Sn2PbO6 (Cm) was studied in SevenNet-l3i5 (machine-learned potential), where its transverse speed of sound in a polycrystal equals 2.317 km/s and its elastic Debye temperature equals 321.1 K. Sn2Ru (I4/mcm) ((110) plane strained biaxially by +2%, remaining dimensions unchanged) was studied in DFT-HSE06 (remark: without LO-TO splitting), where its highest zone-center phonon frequency equals 215 cm-1. Within DFT-r2SCAN, Zr4N (Pm-3m) is found to have a volume of 19.0 Å³/atom. Within DFT-r2SCAN, La4Ba3O9 (R-3) (remark: without LO-TO splitting) is found to have a highest zone-center phonon frequency of 635 cm-1. Within DFT-r2SCAN, Sc2Te2Se (Cc) (shear strain of +4.5% between the [010] and [001] directions) is found to have a lowest optical phonon at the zone centre (negative if imaginary) of 59.56 cm⁻¹. scheelite lanthanum niobate was studied in WC (remark: doubtful: it includes the strain energy of another functional's geometry), where its formation energy equals -3.35 eV/atom. ordered Sn0.5Si2.5C (Amm2) was studied in DFT-PBEsol, where its bulk modulus equals 112 GPa. CuPdZrMg (F-43m) was studied in PET-OMat-S (machine-learned potential), where its volume equals 17.0 Å³/atom. Y2Se3 (Fddd) was studied in rVV10 (remark: doubtful: it includes the strain energy of another functional's geometry), where its formation energy equals -1.89 eV/atom. GaB4As4Sb (Imm2) was studied in DFT-PBEsol (remark: without LO-TO splitting), where its highest zone-center phonon frequency equals 663 cm-1. Ge3Sn3Se2Te4 (C2/m) was studied in DFT-r2SCAN, where its density equals 6.026 g/cm³, its mean distance to the nearest neighbour equals 2.873 Å, its lattice constant a equals 18.95 Å, its lattice constant b equals 4.262 Å, its lattice constant c equals 8.762 Å and its β of the conventional cell equals 104.6 °. Within WC, silicon dioxide (SiO2) (P6322) (shear strain of +1.12% between the [11-20] and [1-100] directions) is found to have a calculated smallest direct gap of 5.876 eV. Measurements on unstrained SiO2 (P42/mnm) find an optical gap of 8.75 eV (single crystal, 290 K, optical absorption threshold). AgSrO2 (Cmmm) was studied in MACE-MPA-0 (machine-learned potential), where its lowest optical phonon at the zone centre (negative if imaginary) equals 49.99 cm⁻¹. Within PET-MAD-S 1.6 (machine-learned potential), CuLaSi3 (I4mm) (remark: without LO-TO splitting) is found to have a highest zone-center phonon frequency of 344 cm-1. Within PET-OMat-S (machine-learned potential), CuAg2W (I4/mmm) is found to have a lowest optical phonon at the zone centre (negative if imaginary) of 106.5 cm⁻¹. Bi2Mg2Ca (P-3m1) (under an applied pressure of 2 GPa) was studied in DFT-r2SCAN, where its change in volume equals -4.568 %. Zr2TiCu (P4/mmm) (+3% biaxial strain in the (100) plane) was studied in DFT-PBEsol, where its density of states within about 0.2 eV of the Fermi level equals 0.815 states/eV per atom, its mean Fermi velocity equals 2.770 10⁵ m/s, its energy relative to the unstrained cell equals 19.50 meV/atom and its mean in-plane stress, positive in tension equals 5.536 GPa. Within DFT-HSE06, Al6InSb3As4 (C2/m) (under an applied pressure of 2 GPa) is found to have a calculated band gap of 0.00 eV. Within DFT-r2SCAN, Na2TlInF6 (R3) (remark: without LO-TO splitting) is found to have a highest zone-center phonon frequency of 472 cm-1. Within N12, Ni2FeTe4 (C2/m) (under an applied pressure of 2.5 GPa) (remark: doubtful: the average over energy may be far from the value at the Fermi level itself, and can even change the other way) is found to have a density of states within about 0.2 eV of the Fermi level of 0.745 states/eV per atom. Al3Co2Sr (P6/mmm) was studied in r2SCAN+rVV10, where its formation energy equals -0.17 eV/atom. Within DFT (LDA), AlAg (Pnma) is found to have a density of states within about 0.2 eV of the Fermi level of 0.250 states/eV per atom. V2CuLiMg2O8 (Amm2) was studied in MS0, where its energy of mixing from MgCuVO4 and MgLiVO4 in the Cmcm structure equals 0.880 meV/atom. Al4NSb3 (I-42m) (+1.5% uniaxial strain along [110]) was studied in DFT-r2SCAN, where its lattice constant a equals 5.788 Å, its lattice constant c equals 11.01 Å, its density equals 4.387 g/cm³, its mean distance to the nearest neighbour equals 2.226 Å, its shortest distance from Al to its first shell of neighbours equals 1.956 Å and its longest distance from Al to its first shell of neighbours equals 1.959 Å. VCu2AuSe4 (P-42m) was studied in PET-OMAD-S (machine-learned potential), where its shear modulus (Hill average) equals 18.67 GPa, its Young's modulus (Hill average) equals 47.89 GPa, its elastic constant C11 equals 65.87 GPa, its elastic constant C12 equals 19.18 GPa, its elastic constant C13 equals 20.74 GPa and its elastic constant C33 equals 79.22 GPa. Within DFT-r2SCAN, PtRb2Se2 (Immm) (+2.4% isotropic strain within the (100) plane) is found to have a volume of 30.7 Å³/atom. SiCl3 (R-3) (at 2 GPa) was studied in PET-OMAD-S+D3(BJ) (machine-learned potential), where its volume equals 23.5 Å³/atom. BaPb2F6 (Immm) was studied in HSE06+BSE, where its binding energy of the lowest direct exciton equals 1.075 eV, its energy of the lowest bright exciton equals 5.196 eV and its refractive index at 589 nm with excitons equals 1.878. La6FeRuBi2 (R3m) was studied in DFT-HSE06, where its calculated band gap equals 0.00 eV. BiTe (Fm-3m) was studied in PET-OMAD-S (machine-learned potential), where its volume equals 32.6 Å³/atom. Measurements on BiTe (Fm-3m) find a volume of 33.85 Å³/atom (diffraction). KGeP (P63mc) was studied in DFT-PBEsol (remark: doubtful), where its mean electronic relative permittivity equals 9.481 and its long-wavelength refractive index (mean over directions) equals 3.079. Within optB88-vdW, Ga3In2P2As3 (Imm2) (-2% isotropic strain within the (001) plane) is found to have an energy relative to the unstrained cell of 6.001 meV/atom and a mean in-plane stress, positive in tension of -1.968 GPa.